Computed values

BaIn2 intermetallic in Fd-3m, no. 227 / LAK / V/N 33.4 Å^3/atom
gallium aluminum antimonide GaAl7Sb8 in P3m1, no. 156 / r2SCAN+rVV10 / V/N 29.1 Å^3/atom
BaPtZn2 intermetallic in R-3m, no. 166 / r2SCAN+SOC / V/N 23.8 Å^3/atom
copper indium antimonide Cu3InSb2 in I4/mmm, no. 139 / DFT (PBEsol) / V/N 19.0 Å^3/atom
CuHg2As2O8 in P-1, no. 2 / r2SCAN meta-GGA (remark: doubtful: two programs disagree under PBEsol) / V/N 14.5 Å^3/atom
BaSrInRh3O8 in R3m, no. 160 / DFT (PBEsol) / V/N 14.6 Å^3/atom
double half-Heusler Ti2Ni2InSb / PBEsol+U / V/N 16.4 Å^3/atom
Hf2As in I4/mmm / r2SCAN meta-GGA / V/N 19.5 Å^3/atom
NbPd2 intermetallic in I4/mmm, no. 139 / DFT (PBEsol) / V/N 15.6 Å^3/atom
Cu3VS4 in P-43m / TM / V/N 17.5 Å^3/atom; vs expt.: volume 19.59 Å³/atom (diffraction)
TiCuAg intermetallic in I4mm, no. 107 / HSE06 hybrid DFT / V/N 15.3 Å^3/atom
HfTaIr4Zn2 in P4/mmm / PET-OMat-S (machine-learned potential) / V/N 15.5 Å^3/atom
TiMo3S5Te3 in P3m1, no. 156 / r2SCAN+D3(BJ) / V/N 20.7 Å^3/atom
potassium tantalum oxide KTaO3 in Pm-3m, no. 221, under uniaxial strain of +2.4% in the [001] direction / r2SCAN meta-GGA / V/N 12.9 Å^3/atom; vs expt.: unstrained KTaO3 (Pm-3m): volume 12.69 Å³/atom (298 K, diffraction)
NbMoSSe3 in P3m1, no. 156 / rVV10 / V/N 21.4 Å^3/atom
cadmium mercury telluride CdHg3Te4 in Pmm2, no. 25 / r2SCAN meta-GGA / V/N 35.4 Å^3/atom
LiZrPtGa intermetallic in F-43m, no. 216 / rSCAN / V/N 15.7 Å^3/atom
TaW2B6 in R-3m / HISS / V/N 8.7 Å^3/atom
VMo3S2Se6 in P3m1, no. 156 / HSE06+D3(BJ) / V/N 18.2 Å^3/atom
BaCu2SiSe2Te2 in C2, no. 5 / PET-MAD-S 1.6 (machine-learned potential) / V/N 27.4 Å^3/atom
gallium aluminum nitride GaAl2N3 in P-3m1, no. 164 / DFT (PBEsol) / V/N 8.7 Å^3/atom
In3GaSe3S in R3m, no. 160, under 3 GPa pressure / r2SCAN+D3(BJ) / V/N 25.3 Å^3/atom
potassium gallium sulfide KGaS3 in Cmc21, no. 36 / BEEF-vdW / V/N 28.3 Å^3/atom
Sn2GeSiO8 in Cmm2, no. 35 / PET-OMAD-S (machine-learned potential) / V/N 10.3 Å^3/atom
ZrSi2-type HfGe2 / r2SCAN+SOC / V/N 17.8 Å^3/atom; vs expt.: volume 18.03 Å³/atom (diffraction)
lanthanum mercury silicide LaHg3Si in Fmm2, no. 42 / DFT (PBEsol) / V/N 22.8 Å^3/atom
Zn2Sn2As3Sb in C2, no. 5, -2.4% (001) biaxial strain / r2SCAN meta-GGA / V/N 26.0 Å^3/atom
lead cadmium selenide Pb6CdSe7 in I4/mmm, no. 139, +1% (110) biaxial strain / GFN1-xTB (tight binding) / V/N 26.6 Å^3/atom
CsAg2Cl3 in Immm / MS1 / V/N 29.5 Å^3/atom
TaRuNiCu intermetallic in Pmmm, no. 47, -1.6% (001) biaxial strain / r2SCAN meta-GGA / V/N 13.0 Å^3/atom
hafnium titanium phosphide HfTi3P2 in I4mm, no. 107 / BLYP / V/N 16.2 Å^3/atom
TaNbAsP in Pc, +0.5% biaxial strain in the (010) plane / DFT (PBEsol) / V/N 16.4 Å^3/atom